L12 Fe3Ge
functional: HSE06
theoretical band-gap energy: 0.0 eV

monoclinic HfTiO4 (space group #13), with the lattice vectors of HfZrO4
functional: PBEsol
theoretical band-gap energy: 2.6 eV
measured: HfTiO4 (orthorhombic, Pbcn): optical gap 3.42 eV (film, annealed, indirect allowed transition, XPS Hf:Ti 0.38:0.62, optical absorption)

BaLaZr2O6 (space group P4/mmm)
functional: HSE06
theoretical band-gap energy: 0.0 eV

K2TaNbO6 (space group Imm2), +1% biaxial strain in the (010) plane
functional: DD-r²SCANH+SOC
theoretical band-gap energy: 4.3 eV
measured: unstrained KTa0.5Nb0.5O3 (alloy): band gap 3.6 eV

rhombohedral ZnSe (space group #160), with the lattice vectors of ZnS
functional: HSE06
theoretical band-gap energy: 3.2 eV
measured: unstrained ZnSe (zincblende, F-43m): band gap 2.67 eV

β-Al2TiO5 (space group Cmcm), -1.2% uniaxial strain along [010]
functional: LDA
theoretical band-gap energy: 2.9 eV

tetragonal Mg4PdCu (space group #97)
functional: PBEsol
theoretical band-gap energy: 0.0 eV

cubic ZnPd2Cu (space group #225), +1.6% biaxial strain parallel to (110)
functional: HSE03
theoretical band-gap energy: 0.0 eV

monoclinic SnGe5S2Te4 (space group #8), ε_[100] = +1%, uniaxial
functional: PBEsol
theoretical band-gap energy: 0.3 eV

triclinic Zn3V2O8 (space group #2), under 15 GPa pressure
functional: HSE06
theoretical band-gap energy: 3.9 eV
measured: Zn3V2O8 (Cmce) at ambient pressure: band gap 2.96 eV (powder, UV-vis absorption edge with integrating sphere)

orthorhombic Ti2Mo2CN (space group #44)
functional: PBEsol
theoretical band-gap energy: 0.0 eV

trigonal ZnS (space group #156)
functional: HSE06
theoretical band-gap energy: 3.4 eV
measured: ZnS (sphalerite, F-43m): band gap 3.6 eV